DFT results

Within HSE, Li2BiSbSe4 [C2] is found to have a calculated smallest direct band-gap energy Eg,dir of 0.79 eV.

Mn2TiO6 [P42/mnm, No. 136] (temperature: 300) was studied in r2SCAN+U (remark: without scattering by spins), where its phonon thermal conductivity κph in the direction where it is highest, from the Boltzmann equation with r2SCAN+U at 300 K equals 33.46 W/m·K, its κl,avg (300 K, isotopically pure, BTE, r²SCAN+U) equals 25.49 W/m·K, its lattice thermal conductivity along the a axis at 300 K from the Boltzmann transport equation with r2SCAN+U equals 21.20 W/m·K, its lattice thermal conductivity along the b axis at 300 K (BTE, r2SCAN+U) equals 21.20 W/m·K and its lattice thermal conductivity along the c axis at 300 K (BTE, r2SCAN+U) equals 33.46 W/m·K.

Cu4Be10AuGa5S20 [I-4, No. 82] was studied in HSE, where its calculated bandgap equals 3.3 eV.

Within phonons alone in r2SCAN, at 300 K, Sc4BeB3O2 [P-6m2, No. 187] (spin-orbit: if heavy) is found to have an electron-phonon resistivity ρe-ph at T = 300 K of 36.91 μΩ·cm and a r2SCAN electron mean free path at 300 K, including any spin-orbit correction of 5.6 nm.

Within r²SCAN, Mg2HgCdS4 (001) [Pmm2, No. 25] is found to have a γ_surf of 0.5 J/m^2.

LuScPt2Sb2 [I-42d] (temperature: 300, grain: 50) was studied in Boltzmann equation in PET-MAD, on a structure that the potential relaxed and DFT didn't, where its average lattice thermal conductivity at 300 K from the Boltzmann transport equation with a machine-learned potential equals 6.89 W/m·K, its largest principal value of the lattice thermal conductivity tensor at 300 K (machine learning interatomic potential, phonon BTE) equals 6.92 W/m·K, its lattice contribution to the thermal conductivity at 300 K, minimized over direction (Boltzmann equation, ML interatomic potential) equals 6.83 W/m·K, its max-to-min anisotropy ratio of the phonon thermal conductivity at 300 K from BTE calculations with a machine-learned force field equals 1.01, its isotopically pure mean κL at 300 K (MLIP, BTE) equals 6.91 W/m·K and its MLIP-predicted mean relative line width of the phonon modes at 300 K from the Peierls-Boltzmann equation equals 0.75 %.

SrHfO3 [Pnma, No. 62] was studied in HSE, where its lattice contribution to the a-axis thermal conductivity at 300 K (HSE06 + BTE) equals 4.48 W/m·K, its bb component of the lattice thermal conductivity tensor at 300 K (BTE with HSE06 force constants) equals 4.45 W/m·K, its lattice thermal conductivity along the c axis at 300 K (BTE, HSE06) equals 4.33 W/m·K, its phonon mean-free-path at a normalised accumulated thermal conductivity of 0.5 at 300 K (Peierls–Boltzmann equation, HSE06) equals 16.3 nm, its isotopically pure mean κL at 300 K (HSE06, BTE) equals 4.44 W/m·K and its relative contribution of four-phonon processes to the scattering of heat-carrying modes at 300 K, from the Boltzmann transport equation with HSE06 equals 10.5 %. Experiment gives it a thermal conductivity of 5.125 W/(m K) (polycrystal, 300 K).

Li2BaGa2O2N2 [P42/m, No. 84] was studied in r²SCAN, where its net spin moment equals 0.0 μB per atom.